Computed values

[AM05] KHBr2 (space group R-3m): lowest optical phonon at the zone centre (negative if imaginary) = 47.67 cm⁻¹
[GGA-PBEsol] In8N3As4Bi (space group P3m1): density of states within about 0.4 eV of the Fermi level = 0.213 states/eV per atom
[G0W0+BSE] cesium aluminum fluoride Cs₃AlF₆ (space group #87): binding energy of the lowest direct exciton = 1.269 eV, refractive index at 589 nm with excitons = 1.479
[GGA-PBEsol] lead hafnium oxide PbHfO₃ (space group #38): calculated band gap = 2.6 eV; vs measured: PbHfO3 (perovskite, Pbam): band gap 3.4 eV (optical measurement)
[PET-OMat-S (machine-learned potential)] intermetallic Nb₂MnCu₉ (space group #123) (remark: not the ground state): shear modulus (Hill average) = 21.21 GPa, Young's modulus (Hill average) = 60.56 GPa, elastic constant C11 = 143.7 GPa, elastic constant C12 = 136.5 GPa, elastic constant C13 = 134.3 GPa, elastic constant C33 = 157.6 GPa
[MACE-MPA-0 (machine-learned potential)] CrIr (space group P4/mmm): shear modulus (Hill average) = 176.9 GPa, Young's modulus (Hill average) = 427.8 GPa, elastic constant C11 = 483.5 GPa, elastic constant C12 = 69.70 GPa, elastic constant C13 = 158.1 GPa, elastic constant C33 = 473.3 GPa
[rSCAN] SrAgAs (space group P63/mmc) (remark: doubtful: it includes the strain energy of another functional's geometry): energy relative to the P-6m2 structure = -49.98 meV/atom
[rVV10] C₂I₄O₂Pt₂ (space group #15): volume = 28 Å³ per atom
[MACE-MPA-0+D3(BJ) (machine-learned potential)] Cu₂CdGeTe₄ (space group #82): shear modulus (Hill average) = 13.83 GPa, Young's modulus (Hill average) = 37.86 GPa, elastic constant C11 = 58.31 GPa, elastic constant C12 = 41.76 GPa, elastic constant C13 = 43.12 GPa, elastic constant C33 = 59.60 GPa
[GGA-PBEsol] CsHSb2MoO9 (space group P21/c): volume = 16 Å³ per atom
[r2SCAN-L] barium manganese osmium oxide BaMnOsO₆ (space group #149): largest spin moment on one atom = 2.709 μB
[SevenNet-l3i5 (machine-learned potential)] lead zinc telluride Pb₃Zn₄Te₇ (space group #8) (remark: without LO-TO splitting): highest zone-center phonon = 174 cm⁻¹
[MACE-MPA-0 (machine-learned potential)] V10Ru (space group C2/m): shear modulus (Hill average) = 55.36 GPa, Young's modulus (Hill average) = 152.6 GPa, Poisson's ratio (Hill average) = 0.378, longitudinal speed of sound in a polycrystal = 6.413 km/s, transverse speed of sound in a polycrystal = 2.841 km/s, elastic Debye temperature = 401.5 K
[r2SCAN+rVV10] intermetallic YMnIn (space group #12) (remark: doubtful: it includes the strain energy of another functional's geometry): formation energy = -0.1 eV per atom
[r²SCAN] ZrPd6Ga (space group Amm2): density = 10.80 g/cm³, mean distance to the nearest neighbour = 2.742 Å, lattice constant a = 7.849 Å, lattice constant b = 5.602 Å, lattice constant c = 16.78 Å
[MS-PBEl] MgZr3C (space group Pm-3m): density of states within about 0.2 eV of the Fermi level = 0.510 states/eV per atom
[r²SCAN] tantalum niobium oxide TaNbO₄ (space group #31), 20 GPa: calculated band gap = 0.0 eV
[r2SCAN+D3(BJ)] C28H24N2O4S4 (space group P-1), at 1.5 GPa (remark: doubtful: two programs disagree under rVV10): change in volume = -8.106 %
[GGA-PBEsol] molybdenum ruthenium iridium oxide MoRuIrO₆ (space group #164), 4 GPa: magnetic moment = 0.2 μB per atom
[GGA-PBEsol] hafnium niobium molybdenum carbide HfNb₂MoC₄ (space group #12): calculated band gap = 0.0 eV
[LAK] MgNbCo2 (space group Fm-3m): density of states within about 0.2 eV of the Fermi level = 0.888 states/eV per atom, mean Fermi velocity = 2.461 10⁵ m/s, spin polarisation near the Fermi level = -24.35 %, largest spin moment on one atom = 1.307 μB
[GFN1-xTB (tight binding)] lead cadmium telluride Pb₄CdTe₅ (space group #71): volume = 30 Å³ per atom
[CHGNet 0.3.0+D3(BJ) (machine-learned potential)] chalcostibite CuSbS₂, -3.6% axial strain in the [010] direction (remark: doubtful: it relaxed to a cell whose proportions differ from the given one's by over 8%): energy relative to the unstrained cell = 2.358 meV/atom, uniaxial stress, positive in tension = -0.926 GPa
[evGW0@r2SCAN] gallium aluminum nitride Ga₂AlN₃ (space group #156): calculated band gap = 4.2 eV; vs measured: Ga2AlN3 (alloy, P63mc): band gap 4.09 eV (film, photoluminescence peak)